hybrid DFT (HSE06) predicts that TiNbMo₂O₆ in R3, No. 146 (pressurized to 5 GPa) has a magnetization M of 0.30 μB per atom.
PBEsol+DMFT predicts that Mn₃FePd₄ in P2/m, No. 10 (-0.5% (001) biaxial strain) has a maximum long-time d-shell magnetic moment in the paramagnetic phase of 3.926 μ_B and a largest unscreened (instantaneous) d-shell local moment of 4.017 μ_B.
HSE06@PBE predicts that NaCaHfNbO6 in F-43m (on the lattice of NaSrHfNbO6) has a theoretical bandgap energy of 4.41 eV.
hybrid DFT (HSE06) predicts that Y₂Ni₄AlGe₃ in P4̄m2, No. 115 (uniaxially strained by +3% along [100]) has a theoretical bandgap energy of 0.00 eV.
PET-OMAD-S (machine-learned potential) gives Mg₂Ni₂Si₃ in C2/m, No. 12 (uniaxial ε_[100] = +2%, ε⊥ = 0) an E_strain of 3.103 meV per atom and a uniaxial stress σ (positive in tension) of 3.414 GPa.
DFT (PBEsol) predicts that Ba2GaTaO6 in Fm-3m has a G_VRH of 90.87 GPa, a polycrystalline Young's modulus (Hill) of 231.2 GPa, a Hill-averaged Poisson ratio of 0.272, a longitudinal sound velocity vl (polycrystalline) of 6.041 km/s and a polycrystalline transverse sound velocity of 3.379 km/s.
DFT (r2SCAN) predicts that BaZrN2 in P4/nmm (-1.5% uniaxial strain along [001]) has a theoretical bandgap energy of 1.42 eV. Measurements on unstrained BaZrN2 (P4/nmm) find a band gap of 1.97 eV (polycrystal, optical absorption edge).
rigid-ion Morse (force field) predicts that MnAl₂TiO₆ in R3, No. 146 (-0.5% (0001) biaxial strain) (remark: not the ground state) has a volume per atom of 9.6 A^3/atom.
rVV10 gives carbon disulfide (CS₂) in Pnma, No. 62 (pressurized to 0.5 GPa) (remark: without LO-TO splitting) a highest optical phonon frequency at Γ of 1500 cm^-1. Experiment gives CS2 (Cmce) at ambient pressure a highest zone-centre phonon of 1530 cm⁻¹ (ATR infrared).
hybrid DFT (HSE06) gives Ir₂NbGe₂ in I4/mmm, No. 139 (using the Co₂NbGe₂ cell parameters) a theoretical bandgap energy of 0.00 eV.
AM05 gives TaPt₇ in I4/mmm, No. 139 (remark: doubtful) a D(E) averaged from about 0.2 eV below to about 0.2 eV above EF of 0.801 states/eV per atom.
DFT (PBEsol) gives Cr₂Rh₃ in I4/mmm, No. 139 an E_form of -0.08 eV atom⁻¹.